The (10-10) surface plane of SbTl [P6_3mc, #186] was studied in r²SCAN, where its surface formation energy equals 0.2 J m-2.
Within Boltzmann equation in r²SCAN+U, with Zn's mass set to 25, LN-type O3TiZn (temperature: 300, mass of: Zn, mass: 25.0) is found to have a relative coherence contribution to the lattice thermal conductivity at 300 K (BTE, r2SCAN+U, mass of one element modified) of 10.51 %, a four-phonon scattering fraction for heat-carrying phonons at 300 K (BTE, r2SCAN+U, one element's mass changed) of 10.3 %, a mean free path above which phonons carry half of the heat at 300 K (Boltzmann transport equation, r²SCAN+U, altered mass for one element) of 22.1 nm, an a-axis lattice thermal conductivity at 300 K (BTE, r2SCAN+U, atomic mass of one element modified) of 6.24 W m⁻¹ K⁻¹, a b-axis lattice thermal conductivity κl at T = 300 K from Boltzmann transport theory in r2SCAN+U, with one element assigned a different mass of 6.24 W m⁻¹ K⁻¹ and a κph ∥ c (300 K, phonon BTE, r2SCAN+U, mass of one atomic species changed) of 7.17 W m⁻¹ K⁻¹.
Mg2O3Zn [P-3m1, #164] was studied in HSE, where its computed band gap equals 5.0 eV.
Within Boltzmann equation in PET-MAD, on a structure that the potential relaxed and DFT didn't, In2SSe2 [P6_1, #169] (temperature: 300) is found to have an orientationally averaged κph at T = 300 K from the BTE with MLIP force constants of 1.40 W m⁻¹ K⁻¹, a κL along the highest-κL direction (BTE, MLIP, 300 K) of 1.53 W m⁻¹ K⁻¹, a smallest principal value of the MLIP-based BTE lattice thermal conductivity tensor at 300 K of 1.34 W m⁻¹ K⁻¹, a ratio of largest to smallest principal lattice thermal conductivity at 300 K from the phonon Boltzmann equation with a machine-learnt potential of 1.14, an average isotopically pure lattice thermal conductivity at 300 K (BTE, machine-learning potential) of 1.41 W m⁻¹ K⁻¹ and an avg. phonon linewidth/frequency (300 K, BTE, ML potential) of 2.66 %.
Within AMSET without the carriers' screening of phonons (r²SCAN's bands fitted to HSE06's, with spin-orbit coupling), Al2CS [P-3m1, #164] (temperature: 900, bands: hse06, carriers: holes, doping: 19) is found to have an AMSET-predicted Seebeck coefficient α at nh = 10¹⁹ cm⁻³ and T = 900 K of 577 μV/K, a peak thermoelectric power factor (PF) for holes calculated with AMSET at 900 K of 11.5 μW/(cm K²), a doping-optimised p-type AMSET power factor along the most favourable axis at 900 K of 17.1 μW/(cm K²), a ratio of the maximum p-type power factor along the best axis to the worst-axis power factor at the same carrier concentration (AMSET, 900 K) of 83.3 and a ZT_max (p-type, T = 900 K, κph assumed) of 0.72.
Within r²SCAN+rVV10, Ag2CdSe2SiTe2 [C2, #5] (remark: with spin-orbit coupling) is found to have an energy above the convex hull of competing phases of 61 meV per atom.
Within HSE, LiRhTiO4 [Imma] is found to have a volume of 11 A^3/atom.
Within G₀W₀@r²SCAN (with r²SCAN's spin-orbit coupling added), InMg2N4Sb [Pc, #7] is found to have a computed direct QP gap (G₀W₀+SOC) of 2.62 eV and a computed G0W0+SOC direct–fundamental gap difference of 0.00 eV.
Cu2La2MgO6 [I4/mmm, #139] was studied in r²SCAN+U with the gap of HSE06, with independent particles, where its extinction coefficient k of the film at 193 nm equals 0.33 and its film refractive index at 193 nm equals 2.49.
Experimentally, Al2Pt (Fm-3m) has a density of 7.963 g/cm³ (X-ray). CaF2-type Al2Pt was studied in r²SCAN, where its crystal density equals 8.06 g/cm³, its energy above the convex hull of competing phases equals -32 meV per atom, its cohesive energy equals 5.26 eV/atom and its D(EF) equals 0.38 per eV per atom.
Within GGA-PBEsol, Au3RbSn4 [P4/mmm, #123] is found to have a 300 K nanowire resistivity for a square cross section 8 nm on a side of 33.9 μΩ·cm.
Bi3La3O11 [Pn-3, #201] was studied in r²SCAN, where its smallest eigenvalue of the plasma frequency tensor equals 0.77 eV, its intermediate principal plasma energy normalized to the largest equals 1, its solar-weighted absorptance of a planar surface equals 83 %, its visible light transmittance of a film 10 nm thick equals 88 %, its −Re(ε)/Im(ε) at a wavelength of 633 nm equals 0.00 and its reflectivity R(λ = 633 nm) equals 15 %.
Within r²SCAN, the (011) surface plane of AgInSe3Zn [C222_1, #20] is found to have a surface formation energy of 0.4 J m-2.
Within r²SCAN+U, Fe5O8Si [R3m, #160] is found to have a position of the strongest IR band of 774 cm⁻¹, a maximum IR mode intensity of 2346 km/mol per formula unit, a volume-normalized sum of all IR mode intensities of 78.10 km/mol per Å³, an IR intensity ratio I_max/ΣI of 21 % and a maximum phonon frequency ω_max at the Gamma point (no NAC) of 785 cm⁻¹.
AgAlS4Zn2 [I-42m, #121] was studied in Boltzmann equation in the hybrid HSE06, where its off-diagonal fraction κOD/κL at 300 K from phonon Boltzmann transport at the HSE06 level equals 1.82 %, its ratio of κL along the most conductive direction to that along the least conductive at 300 K (Boltzmann transport, HSE06) equals 1.36, its smallest principal value of the HSE06 BTE lattice thermal conductivity tensor at 300 K equals 4.12 W m⁻¹ K⁻¹, its mean ratio of phonon linewidth to phonon frequency at 300 K from the Boltzmann equation with HSE06 force constants equals 2.12 % and its directionally averaged HSE06 κL at 300 K equals 5.11 W m⁻¹ K⁻¹.
Measurements on As2Cd (I4122) find a formation enthalpy of -23.4 kJ/mol, or -0.08084 eV/atom (emf of a molten-salt cell). Within optB86b-vdW, As2Cd [I4_122, #98] is found to have a formation energy from the elements of -0.1 eV/atom.